Calculations on ZrSe [P63/mmc] with SOGGA yield a mean atomic volume of 19.1 Å³ per atom.
With WC, we obtain for body-centered cubic Ga [Im-3m] a mean atomic volume of 18.2 Å³ per atom. In the lab, Ga (Cmcm) shows a volume of 18.63 Å³/atom (220 K, diffraction).
Calculations on Cs3Na3Sb2 [P3m1] with MACE-MPA-0 (machine-learned potential) yield a mean atomic volume of 45.9 Å³ per atom.
With PBEsol, we obtain for InGa4N2As3 [R3m] (under uniaxial strain of +1.2% in the [11-20] direction) a mean atomic volume of 18.9 Å³ per atom.